compound  space group  system  experiment  theory  result
rhombohedral Ti2ON  R-3m, no. 166  -  -  r2SCAN meta-GGA  shear modulus of elasticity 138 GPa; Young modulus 350 GPa
monoclinic BaI2O6  C2/c, no. 15  -  density = 5.23 g/cm³ (293 K)  r2SCAN meta-GGA  density ρ 4.81 g/cm^3; energy above the convex hull of competing phases -142 meV/atom; cohesive energy per atom 3.54 eV atom⁻¹
rhombohedral MoCoTe4  R3m, no. 160  -  -  r2SCAN+rVV10  atomic volume 24 Å3/atom
tetragonal PtNiS2(121) slab  P42/m, no. 84  no spin  -  r2SCAN meta-GGA  surface energy γ 1.0 J m-2
LiZr2RhIrCuSn2  P-4m2  -  -  r2SCAN+rVV10  bulk modulus 159 GPa
trigonal MoZr2C3  P-3m1, no. 164  -  -  r2SCAN meta-GGA  calculated bandgap energy 0.0 eV
orthorhombic ZnTi4B6  Cmmm, no. 65  -  -  r2SCAN with the coupling to phonons  r2SCAN Sommerfeld coefficient 7.16 mJ/(mol K²)
orthorhombic Nb2HgO6  Pbcn, no. 60  temperature: 300  -  HSE06 hybrid DFT  maximum directional lattice thermal conductivity κ_lat at T = 300 K with the HSE06 hybrid functional 2.74 W/m·K; isotropic average of κl at 300 K in the absence of isotopic disorder (HSE06 Boltzmann transport calculation) 1.92 W/m·K; HSE06-BTE ratio of four-phonon to total scattering for heat-conducting modes at T = 300 K 9.7 %; Λ50 at 300 K (phonon BTE, HSE06) 5.8 nm; aa component of the lattice thermal conductivity tensor at 300 K (phonon Boltzmann equation, DFT-HSE06) 1.50 W/m·K; κL along b at 300 K (BTE, HSE06) 1.49 W/m·K
ilmenite-type SnZnO3  -  -  optical gap = 3.7 eV (at an unstated temperature, by optical absorption)  r2SCAN meta-GGA  calculated bandgap energy 2.2 eV
tetragonal NbFePb2O6  I4mm, no. 107  -  -  r2SCAN+U  formation enthalpy -2.0 eV atom⁻¹
four-layer hexagonal RuBaO3(10-10) slab  -  -  -  r2SCAN meta-GGA  surface energy γ 1.0 J m-2
cubic ordered InAs0.25P0.75  P-43m, no. 215  -  -  HSE06 hybrid DFT  calculated minimum direct band gap 1.15 eV
tetragonal Be24Mg6Se25S5  P-4m2, no. 115  -  -  r2SCAN+rVV10  magnetic moment per atom 0.0 μB/atom
cubic SrMoO3  Pm-3m  -  -  r2SCAN meta-GGA  bulk modulus 191 GPa
Cs2K2CuCdSnAs  Pmma  temperature: 300  -  Boltzmann equation in PET-MAD, on a structure that the potential relaxed and DFT didn't  direction-averaged lattice thermal conductivity at 300 K from the phonon BTE with a machine-learning interatomic potential 0.50 W/m·K; κL along the highest-κL direction (BTE, MLIP, 300 K) 0.62 W/m·K; lattice thermal conductivity along the least conductive direction at 300 K (BTE, machine-learned potential) 0.39 W/m·K; κL,max/κL,min at 300 K (MLIP, BTE) 1.60; average lattice thermal conductivity without isotope scattering at 300 K from the Boltzmann transport equation with a machine-learned interatomic potential 0.50 W/m·K; average fractional linewidth Γ/ω at T = 300 K from the phonon BTE with an ML potential 5.71 %
TiGe7O16  Cmmm  -  -  HSE06 hybrid DFT  calculated bandgap energy 3.9 eV